Simulation summary

* orthorhombic Mn2Cr6Co (space group #71): r²SCAN (remark: doubtful: the cell and its end members may not have kept one structure) ΔE_mix vs. I4/mmm Mn8Co and I4/mmm Cr8Co -83.95 meV/atom
* hexagonal K3Bi (space group P63/mmc), (0001) surface, 16.3 Å film: HSE06 E_vac − E_CBM 2.0 eV
* hexagonal MoPt5 (10-10) (space group #189), film 4.1 angstroms in thickness: r²SCAN computed energy band gap 0.0 eV
* Ba5Sr4Ca4 (space group P-1): r²SCAN electronic DOS in a window of about ±0.4 eV centered on the Fermi energy 1.343 states/eV per atom
* beta-cristobalite-type GeO2 (space group I-42d), (110) surface, 5.4 Å film: LDA computed energy band gap 2.3 eV; vs observed: bulk GeO2 (rutile, P42/mnm): band gap 4.68 eV (10 K, optical absorption)
* monoclinic Pt2Co3NiCu6 (space group #8): r²SCAN electronic DOS in a window of about ±0.4 eV centered on the Fermi energy 0.650 states/eV per atom, degree of spin polarisation around E_F -48.77 %, max. atomic spin moment m_s 2.007 μB, ΔE_mix vs. Amm2 PtNi2Cu3 and Amm2 PtCo2Cu3 7.190 meV/atom
* rhombohedral La2CoAlO6 (space group #148): HSE06 computed minimum direct band gap 4.058 eV, m_h* (harmonic average over directions) 2.441 m₀
* tetragonal Y2Au3Zn4Al (space group #115), Ag atom occupying a Zn lattice site (site 3 of 3), 1/16 substitution: r²SCAN length of lattice vector c 11.92 Å, average distance from the dopant site to its 5 nearest neighbors 2.693 Å, ΔV_atom/V_atom 0.580 %
* monoclinic In2MnZr2S6 (0 1 0) (space group #12), film 16.3 angstroms in thickness: AM05 (remark: not the ground state; doubtful: it includes the strain energy of another functional's geometry) surface energy 0.8 J/m2
* tetragonal LuPd2Si2 (space group #139), Au atom occupying a Pd lattice site, 1/10 substitution: rev-vdW-DF2 electronic DOS in a window of about ±0.4 eV centered on the Fermi energy 0.460 states/eV per atom
* OsTe2 (space group Pnnm): r²SCAN+rVV10 (remark: doubtful: it includes the strain energy of another functional's geometry) ΔE_f -0.2 eV/atom
* NiAs-type niobium monosulfide (10-10), film 11.3 angstroms in thickness: mBEEF workfunction 4.1 eV
* trigonal IST (space group #164): OFR2 electronic DOS in a window of about ±0.2 eV centered on the Fermi energy 0.291 states/eV per atom
* Zr3Ni8Al (space group Cm), neutral Ni vacancy (site 1 of 4), 36-atom cell: r²SCAN (remark: doubtful: the result may have an error that comes from the set-up or the analysis) mean outward relaxation of the nearest neighbours around the defect 0.042 Å
* rhombohedral Ga8P5Sb3 (space group #146), neutral vacancy on the Ga sublattice (next to 2 P and 2 Sb), 32-site supercell, all Δμ = 0 relative to the elemental phases: HSE06 (remark: doubtful: it includes the strain energy of another functional's geometry) energy of formation 2.3 eV
* trigonal Sr2In (space group #157), Mg atom occupying an In lattice site (6-fold site), 1/9 substitution: r²SCAN substitution energy E_sub 1.5 eV
* orthorhombic Ta3W2Mo3 (space group #71): BEEF-vdW (remark: doubtful: it includes the strain energy of another functional's geometry) ΔE_f -0.2 eV/atom
* TaPd3 (space group Pmmn), (001) surface, 4.8 Å film: r²SCAN+SOC (remark: doubtful) electronic DOS in a window of about ±0.2 eV centered on the Fermi energy 0.606 states/eV per atom
* cubic Ir2ZnAl (1 1 0) (space group #225), film 8.5 angstroms in thickness: optB88-vdW (remark: doubtful: it includes the strain energy of another functional's geometry) surface energy 2.3 J/m2
* tetragonal TaAu4 (space group #87): HSE06 computed energy band gap 0.0 eV
* L10 CoNi (space group #123): PBEsol+SOC total magnetic moment per atom 1.1 μB/atom; vs observed: Co0.5Ni0.5 (alloy, Fm-3m): saturation moment per atom 1.14 μB
* hexagonal RbLuO2 (11-20) (space group #194), film 5.1 angstroms in thickness: HSE06 E_vac − E_CBM 1.1 eV
* orthorhombic Ti2Pd2InSb (space group #43), neutral vacancy on the Ti sublattice, 24 atoms/cell: HISS computed energy gap between occupied and unoccupied states 0.000 eV
* triclinic AlGa3S2Se4 (space group #1): PET-MAD-S 1.6 (machine-learned potential) isotropic shear modulus μ (Hill approximation) 22.07 GPa, E_VRH 54.14 GPa, Γ-point frequency of the computational cell's topmost phonon branch 472.7 cm⁻¹, ΔE_mix vs. Imm2 Ga2SSe2 and Imm2 Al2SSe2 1.027 meV/atom, Hill-averaged Poisson ratio 0.227, speed of sound (longitudinal, polycrystalline) 3.850 km/s